We ran PBEsol on a (110)-oriented surface of NbN (No. 109) (5.1 Å film) (remark: doubtful: the gap is so narrow that the bands may be crossed or inverted) and found that its theoretical bandgap energy is 0.13 eV. Experimentally, bulk NbN (δ, cubic, Fm-3m) has a band gap of 0 eV (a metal, no gap).

We ran r2SCAN on the (0001) surface of ilmenite NiTiO3 (R-3) (13.6 Å film) (remark: not the ground state) and found that its theoretical bandgap energy is 0.60 eV.

We ran PBE0@PBE on a (11-20)-oriented surface of Al4PAs2Sb (No. 156) (4.1 Å film) and found that its theoretical bandgap energy is 3.22 eV.

We ran PBE+D3 on the (001) surface of CdO (Fm-3m) (11.9 Å film) and found that its theoretical bandgap energy is 0.00 eV. In experiments on bulk CdO (Fm-3m), the optical gap is 2.3 eV (direct).

When B1 LuS is calculated with PBEsol, the theoretical bandgap energy is 0.00 eV.

When NbW3Se2S2Te4 (Pm) is calculated with LDA, the theoretical bandgap energy is 0.00 eV.

When In2SbP (P3m1) is calculated with PBE+D3, the theoretical bandgap energy is 0.00 eV.

When a slab cut parallel to the (001) plane of Pt (about 10 Å thick, with Ni for the outermost Pt) is calculated with LDA, the theoretical bandgap energy is 0.00 eV.

When a (11-20)-oriented surface of MgZn3O4 (No. 166) (6.1 Å film) is calculated with HSE03, the theoretical bandgap energy is 1.74 eV. In experiments on Mg0.25Zn0.75O (alloy, wurtzite, P63mc), the band gap is 3.8 eV (film, 300 K, optical absorption).

When Y3Sc2GaN6 (P2/m) is calculated with HSE06, the theoretical bandgap energy is 1.43 eV.

When Nb2WMo2 (No. 166) is calculated with PBE, the theoretical bandgap energy is 0.00 eV.

When a (110)-oriented surface of beta-Sn (10.5 Å film) is calculated with PBE, the theoretical bandgap energy is 0.00 eV. Measurements on bulk Sn (I41/amd) find a band gap of 0 eV (a metal, no gap).

We ran SCAN on In4S4TeSe (No. 1) (remark: doubtful: the gap is so narrow that the bands may be crossed or inverted) and found that its theoretical bandgap energy is 0.12 eV.

When the (100) surface of SnSi3 (C2/m) (6.6 Å film, hydrogen-capped) is calculated with HSE06@PBE, the theoretical bandgap energy is 1.79 eV.

We ran GFN1-xTB (tight binding) on SnPbGe2Si20 (No. 1) (remark: doubtful: the gap is so narrow that the bands may be crossed or inverted) and found that its theoretical bandgap energy is 0.10 eV.

We ran PBE on Sc3In2N5 (C2/m) and found that its theoretical bandgap energy is 1.41 eV.

When a (110)-oriented surface of zircon-type HfSiO4 (9.4 Å film) is calculated with HSE06@PBE, the theoretical bandgap energy is 6.20 eV. In experiments on bulk HfSiO4 (amorphous), the band gap is 6.0 eV.

We ran PBEsol on NaCuO (No. 139) and found that its theoretical bandgap energy is 1.24 eV.

We ran LDA on La2HgPbSi2 (No. 44) and found that its theoretical bandgap energy is 0.00 eV.

When the (10-10) surface of TaMoN2 (P-3m1) (10.0 Å film) is calculated with rev-vdW-DF2, the theoretical bandgap energy is 0.00 eV.

We ran PW91 on PtSe2O5 (No. 15) and found that its theoretical bandgap energy is 0.72 eV.

We ran LDA on Sn2AsP (No. 123) and found that its theoretical bandgap energy is 0.00 eV.

When a (11-20)-oriented surface of AlBN2 (No. 156) (4.3 Å film) is calculated with PBE0@PBE, the theoretical bandgap energy is 3.52 eV.

We ran PBEsol on a (110)-oriented surface of diamond-cubic Ge (10.2 Å film, hydrogen-capped) and found that its theoretical bandgap energy is 0.54 eV.

When BiAsO4 (No. 88) is calculated with HSE06, the theoretical bandgap energy is 4.16 eV.

When CuPt-ordered InGaAs2 (R3m) is calculated with r²SCAN+D4 (remark: doubtful: the gap is so narrow that the bands may be crossed or inverted), the theoretical bandgap energy is 0.12 eV. Experimentally, Ga0.5In0.5As (alloy) has a band gap of 0.8 eV (polycrystal, 100 K, direct, n = 5e16 to 2.5e18 cm-3, photoconductivity).

We ran HSE06@PBE on a (11-20)-oriented surface of Cd2ZnTe3 (No. 156) (4.6 Å film) and found that its theoretical bandgap energy is 2.73 eV.

We ran r²SCAN+D3(BJ) on zincblende AlAs and found that its theoretical bandgap energy is 1.78 eV. In experiments on AlAs (F-43m), the band gap is 2.2 eV (0 K).

We ran PBEsol on the (010) surface of Cd3SSe2 (Imm2) (12.7 Å film) and found that its theoretical bandgap energy is 1.23 eV.

When a sheet of B2CS is calculated with PBE0@PBE, the theoretical bandgap energy is 3.08 eV.

We ran HSE06@PBE on ZrAs2S6 (No. 84) and found that its theoretical bandgap energy is 1.77 eV.

When a (10-10)-oriented surface of bromellite (BeO) (14.0 Å film) is calculated with PBE (remark: doubtful), the theoretical bandgap energy is 6.56 eV. In the lab, bulk BeO (P63mc) shows a band gap of 10.5 eV (300 K, average over anisotropy).